DFT results

Crystal  Space group  Case  Theory  Result  lab value
Mg2Zn3O5  R3m  neutral Zn vacancy (site 1 of 3), 30-atom cell, from the pure elements  PET-OMat-S (machine-learned potential)  formation energy E_f 5.40 eV  -
CuAu-ordered GaAlAs2  P-4m2  -  GFN1-xTB (tight binding)  average volume per atom 22.8 Å³/atom  -
3R-CaSi2  R-3m  (11-20) surface, 5.7 Å film  PBEsol  specific surface energy 1.12 J/m2  -
Pt4Sn4S8Te3Se5  Cm  -  PBE+D3(BJ)  ρ 7.196 g/cm³; mean distance to the closest neighbouring atom 2.580 Å; a 13.05 Å; b lattice parameter 7.551 Å; lattice parameter c 10.72 Å; conventional unit-cell parameter β 90.05 degrees  -
SiGeCO6  P2  -  PBEsol  maximum zone-centre phonon frequency ω_max of the modelled cell 1251 cm^-1  -
SnVSSe3  Cm  -  PBE+D3(BJ)  calculated E_gap 0.00 eV  -
ferroelectric LiNbO3  R3c  -  PBEsol  average volume per atom 10.5 Å³/atom  volume 10.63 Å³/atom (293 K, diffraction)
gallium antimonide  -  (110)-oriented slab, thickness ≈ 13 Å  HSE06@PBE  calculated E_gap 0.88 eV  -